{"compound": "In2IrO6", "space_group": "P42/mnm", "method": "r²SCAN", "G [GPa]": 62, "E [GPa]": 168}
{"compound": "NiAs-type RhTe(20-21)", "method": "r²SCAN", "surface energy per unit area [J/m2]": 0.5}
{"compound": "ZnAlAsS", "space_group": "R3m", "method": "HSE06+D3", "volume per atom [Å^3/atom]": 21}
{"compound": "wolframite InNbO4", "measured": "volume 11.96 Å³/atom (diffraction)", "method": "r²SCAN", "volume per atom [Å^3/atom]": 12}
{"compound": "tetragonal Re7OsAl8Si8", "space_group": "I4mm", "method": "r²SCAN", "D_calc [g/cc]": 9.96, "energy above the convex hull of competing phases [meV/atom]": 41, "cohesive energy [eV atom⁻¹]": 5.78, "DOS at the Fermi level [per eV per atom]": 0.16}
{"compound": "orthorhombic Ti3AlGeSi4(191)", "space_group": "Cmcm", "method": "r²SCAN", "work function [eV]": 4.4}
{"compound": "rhombohedral BaTiO3(11-20)", "method": "r²SCAN", "surface energy per unit area [J/m2]": 1.2}
{"compound": "tetragonal Mg24Zn4V3MoO32", "space_group": "P4/mmm", "method": "r2SCAN+U", "remark": "the magnetic order is undecided", "maximum local magnetic moment [μB]": 2.21, "Js [T]": 0.02, "energy advantage of parallel spin alignment over the best alternative arrangement [meV per magnetic atom]": -62}